First-principles data

r²SCAN run on SrZnGa (space group Imm2) finished: volume = 24 Å³/atom
GGA-PBEsol run on Mn6InGaC2 (space group Fm-3m), -2% uniaxial deformation along [001] finished: volume = 11 Å³/atom
PET-MAD-S 1.6 (machine-learned potential) run on antimony(III) selenide (Sb2Se3) (space group R-3c) finished: volume = 30 Å³/atom; vs measured: Sb2Se3 (Pnma): volume = 26.92 Å³/atom (diffraction)
HSE run on MgLuCu3Ag (space group R3m) finished: volume = 17 Å³/atom
r²SCAN run on B3AlP3As (space group Amm2), at 1.5 GPa finished: volume = 14 Å³/atom
DFT-LDA run on ordered Mg0.25Zn0.75S (space group P-43m), -1.5% biaxial strain parallel to (001) finished: volume = 19 Å³/atom
HSE run on YZrSb2 (space group R-3m) finished: volume = 27 Å³/atom
GGA-PBEsol run on Ba2NH (space group R3m) finished: volume = 23 Å³/atom; vs measured: Ba2NH (R-3m): volume = 23.97 Å³/atom (293 K, diffraction)
BEEF-vdW run on LaCuSb (space group P-6m2) finished: volume = 25 Å³/atom
GFN1-xTB (tight binding) run on SnPb4SeTe4 (space group C2/m), -1% uniaxial deformation along [001] finished: volume = 28 Å³/atom
SevenNet-l3i5 (machine-learned potential) run on VRuCoSi3 (space group R3m), at 3 GPa finished: volume = 14 Å³/atom
r2SCAN+rVV10 run on MgScCuSn (space group F-43m) finished: volume = 19 Å³/atom
DFT-LDA run on V7Re (space group I4/mmm) finished: volume = 13 Å³/atom
GGA-PBEsol run on beta-cristobalite SiO2 (space group I-42d) finished: volume = 15 Å³/atom; vs measured: SiO2 (P3121): volume = 12.58 Å³/atom (diffraction)
r²SCAN run on Cd5S2Se2Te (space group Imm2) finished: volume = 29 Å³/atom
rVV10 run on nickel dioxide (NiO2) (space group P6_3mc) (remark: doubtful: it relaxed to a cell whose proportions differ from the given one's by over 8%) finished: volume = 10 Å³/atom
r2SCAN+rVV10 run on ScMnAsO (space group P4/nmm) finished: volume = 15 Å³/atom
PET-OMAD-S (machine-learned potential) run on MgCdPt2In2 (space group P-4m2), -1% biaxial strain parallel to (001) finished: volume = 21 Å³/atom
WC run on AgInC4N4 (space group P-43m) finished: volume = 26 Å³/atom
SG4 run on Cu2SnTe3 (space group Imm2) finished: volume = 28 Å³/atom
N12 run on RuPtGaAl (space group F-43m) finished: volume = 14 Å³/atom
GGA-PBEsol run on Nb5Fe (space group P4/mmm) finished: volume = 16 Å³/atom
MACE-MPA-0 (machine-learned potential) run on Sc2Pd2Zn (space group Immm) finished: volume = 18 Å³/atom
optB88-vdW run on Co2GaGe (space group Fm-3m) finished: volume = 12 Å³/atom
GGA-PBEsol run on Sr2PtSe (space group P4/mmm) finished: volume = 29 Å³/atom
HISS run on SrAg5 (space group F-43m), at 1 GPa finished: volume = 21 Å³/atom; vs measured: SrAg5 (P6/mmm) at ambient pressure: volume = 21.29 Å³/atom (diffraction)
r²SCAN run on CdHgVO4 (space group Cm) finished: volume = 14 Å³/atom
GGA-PBEsol run on PdCu (space group C2/m) finished: volume = 13 Å³/atom; vs measured: PdCu (Pm-3m): volume = 13.34 Å³/atom (diffraction)
HSE run on SiSn (space group I213) finished: volume = 24 Å³/atom
PET-OMAD-S (machine-learned potential) run on cadmium(II) oxide (CdO) (space group Fm-3m), -1.6% biaxial strain parallel to (001) finished: volume = 13 Å³/atom; vs measured: unstrained CdO (Fm-3m): volume = 12.94 Å³/atom (diffraction)
DFT-LDA run on ScIn2GaN4 (space group Pmm2) finished: volume = 11 Å³/atom
PET-OMat-S (machine-learned potential) run on Y4GaN5 (space group C2/m) finished: volume = 14 Å³/atom